rhombohedral Sn$_3$SiO$_8$ (space group R$\bar{3}$, rhombohedral) was studied in DFT-PBE (remark: doubtful), where its directional harmonic mean hole mass ⟨1/m$_h$*⟩⁻¹ equals 2.921 m_0.

tetragonal Na$_3$NbO$_8$ (space group I$\bar{4}$2m, tetragonal) was studied in DFT (r2SCAN), where its lowest optical phonon frequency at Γ (imaginary shown as negative) equals -62.32 1/cm, its mean electronic dielectric constant ε$_∞$ equals 2.754, its isotropically averaged refractive index n(λ → ∞) equals 1.660 and its Δn (n$_e$ − n$_o$) equals 0.050.

Within DFT-PBEsol, Au2Bi (space group P63/mmc) (at 0.5 GPa) is found to have an a of 5.056 Å, a c-axis length of 5.752 Å, a density ρ of 15.73 g/cm3, an avg. NN distance r$_{NN}$ of 2.876 Å, a shortest Au–neighbor distance in the first coordination shell of 2.876 Å and a d$_{max}$ from Au to its first coordination shell of 3.254 Å. When Au2Bi (maldonite (Cu2Mg type), Fd-3m) at ambient pressure is measured, the density is 15.891 g/cm³ (298 K, X-ray diffraction).

hexagonal WSSe (space group P$\bar{6}$m2, hexagonal) (P$\bar{6}$m2-type order, 35% pairs of dissimilar atoms) was studied in PBE+D3(BJ), where its E$_{form}$ equals -0.7 eV atom⁻¹.

Within DFT-PBEsol, rhombohedral LaAgO$_2$ (space group R$\bar{3}$m, rhombohedral) is found to have a lowest optical phonon frequency at Γ (imaginary shown as negative) of 87.03 1/cm.

Within DFT-PBE, 2H-aluminum monophosphide (remark: without LO-TO splitting) is found to have an ω$_{max}$(Γ) of 427 1/cm.

Within GW (G0W0@PBE), tetragonal hafnium titanate (space group P$\bar{4}$m2, tetragonal) is found to have a calculated band-gap energy of 3.9 eV. Measurements on HfTiO4 (orthorhombic, Pbcn) find an optical gap of 3.42 eV (nanostructure, nanocrystalline sputtered film, allowed indirect transition, optical transmission).

Within DFT-PBEsol, monoclinic La$_2$Mn$_3$Ir$_3$Ge$_4$ (space group P2/m, monoclinic) (ε$_{biax}$ = -0.75% in the (001) plane) is found to have a d$_{max}$ from Ge to its first coordination shell of 2.538 Å and a strain along the (001) plane normal of 0.578 %.

Within rigid-ion Morse (force field), rhombohedral Sn$_2$GeSiO$_8$ (space group R3m, rhombohedral) (remark: without LO-TO splitting) is found to have an ω$_{max}$(Γ) of 1038 1/cm.

Within SevenNet-l3i5 (machine-learned potential), Ag3Bi (space group Pm-3m) is found to have a lowest optical phonon frequency at Γ (imaginary shown as negative) of 43.69 1/cm.

tetragonal LaNiAl$_3$ (space group I4mm, tetragonal) was studied in PET-OMat-S (machine-learned potential), where its cell volume per atom equals 19 A^3/atom.

Within PET-OMAD-S (machine-learned potential), monoclinic In$_3$Ga$_2$AlSb$_6$ (space group Cm, monoclinic) is found to have an E$_{form}$ of -0.1 eV atom⁻¹.

Within DFT-PBEsol, orthorhombic TiTaNbN$_3$ (space group Pmm2, orthorhombic) (+2% uniaxial strain parallel to [001]) is found to have an a of 2.892 Å, a b-axis length of 8.392 Å, a c-axis length of 5.145 Å, a density ρ of 9.675 g/cm3, an avg. NN distance r$_{NN}$ of 2.186 Å and a shortest Ta–neighbor distance in the first coordination shell of 2.186 Å.

monoclinic CsLiH$_4$SO$_5$ (space group Cm, monoclinic) was studied in PET-OMat-S+D3(BJ) (machine-learned potential), where its cell volume per atom equals 13 A^3/atom. Experiment gives CsLiH4SO5 (Cm) a volume of 12.84 Å³/atom (diffraction).

Within MACE-MPA-0+D3(BJ) (machine-learned potential), trigonal HfZrS$_3$Se (space group P3m1, trigonal) (+2% strain along the [0001] axis, no transverse cell relaxation) is found to have an E$_{strained}$ − E$_{unstrained}$ of 1.093 meV per atom and a uniaxial stress (tension positive) of 0.719 GPa.

Within DFT-PBEsol, cubic SrBi$_3$ (space group Pm$\bar{3}$m, cubic) (remark: doubtful) is found to have a mean density of states in a window of roughly ±0.2 eV centred on E$_F$ of 0.478 states/eV per atom and an avg. Fermi velocity v$_F$ of 9.274 10⁵ m/s.

Within BLYP, tetragonal SrCaTi$_2$O$_6$ (space group I$\bar{4}$2m, tetragonal) (ε$_{biax}$ = -1.2% in the (001) plane) (remark: doubtful) is found to have an average electron effective mass of 0.86 m_0.

Within PET-OMAD-S (machine-learned potential), monoclinic Na$_6$Sn$_2$S$_7$ (space group C2/c, monoclinic) (ε$_{biax}$ = -1.5% in the (100) plane) is found to have an E$_{strained}$ − E$_{unstrained}$ of 1.270 meV per atom and a direction-averaged in-plane stress σ$_{ip}$ (positive for tension) of -0.560 GPa.

Within DFT-PBE, tetragonal KBaI$_3$ (space group P4/mbm, tetragonal) is found to have a cell volume per atom of 56 A^3/atom.

monoclinic HfSi$_3$O$_8$ (space group C2, monoclinic) was studied in DFT-PBEsol, where its average electron effective mass equals 0.61 m_0.

Within revPBE, trigonal CSi$_2$ (space group P$\bar{3}$m1, trigonal) is found to have a mean density of states in a window of roughly ±0.2 eV centred on E$_F$ of 0.154 states/eV per atom.

A free-standing 2D crystal of InGaS$_2$ (lattice parameters set to InGaSe$_2$ values) was studied in HSEsol, where its calculated E$_g$ (direct) equals 1.847 eV.

Within DFT-PBE, tetragonal FePtNi (space group I4mm, tetragonal) (lattice parameters set to FeCoNi values) is found to have a mean density of states in a window of roughly ±0.2 eV centred on E$_F$ of 0.682 states/eV per atom, an avg. Fermi velocity v$_F$ of 3.039 10⁵ m/s, a spin polarisation near the Fermi level of -28.52 % and a largest atomic spin magnetic moment of 2.788 μ_B.

Within DFT-PBEsol, rhombohedral Ba$_2$CuO$_2$Cl (space group R$\bar{3}$m, rhombohedral) (ε$_{biax}$ = +1% in the (0001) plane) is found to have an a of 4.275 Å, a c-axis length of 27.84 Å, a density ρ of 4.588 g/cm3, an avg. NN distance r$_{NN}$ of 2.296 Å, a shortest Cl–neighbor distance in the first coordination shell of 3.292 Å and a d$_{max}$ from Cl to its first coordination shell of 3.292 Å. Experimentally, unstrained Ba2CuO2Cl (R-3m) has a = 4.264, c = 28.57 Å (X-ray diffraction).

Within MACE-MPA-0 (machine-learned potential), cubic AuCoPtSn (space group F$\bar{4}$3m, cubic) is found to have a lowest optical phonon frequency at Γ (imaginary shown as negative) of 60.56 1/cm.

A free-standing 2D crystal of Hg$_2$In$_2$O$_5$ was studied in RPBE, where its calculated E$_g$ (direct) equals 0.344 eV.

hexagonal NbMo$_2$TaS$_8$ (space group P$\bar{6}$m2, hexagonal) (at 1 GPa) was studied in PBE+D3(BJ), where its cell volume per atom equals 18 A^3/atom.

Sn2GeSi3N8 (space group Pm) (+3.6% biaxial strain in the (001) plane, other dimensions held) was studied in SevenNet-l3i5 (machine-learned potential), where its E$_{strained}$ − E$_{unstrained}$ equals 34.40 meV per atom and its direction-averaged in-plane stress σ$_{ip}$ (positive for tension) equals 11.24 GPa.

rhombohedral BaTiO3 (space group R3m) (+1.2% biaxial strain in the (0001) plane) was studied in r2SCANh, where its calculated E$_g$ (direct) equals 4.299 eV. Measurements on unstrained BaTiO3 (tetragonal, P4mm) find a smallest direct gap of 3.13 eV (single crystal, 298 K, from k^2 extrapolation, optical absorption edge).

Within PET-OMat-S (machine-learned potential), Na2TaO3 (space group C2/m) (remark: without LO-TO splitting) is found to have an ω$_{max}$(Γ) of 635 1/cm.

rhombohedral calcium subnitride (space group R$\bar{3}$m, rhombohedral) was studied in DFT-PBE, where its E$_{form}$ equals -0.8 eV atom⁻¹.

Within DFT-PBE, trigonal AlGaN$_2$ (space group P3m1, trigonal) (-0.5% uniaxial strain parallel to [1$\bar{1}$00]) is found to have a lowest optical phonon frequency at Γ (imaginary shown as negative) of 181.2 1/cm, a mean electronic dielectric constant ε$_∞$ of 5.181 and an isotropically averaged refractive index n(λ → ∞) of 2.276. In experiments on Al0.5Ga0.5N (alloy, P63mc), the electronic permittivity is 4.4 (film, in the basal plane, infrared ellipsometry).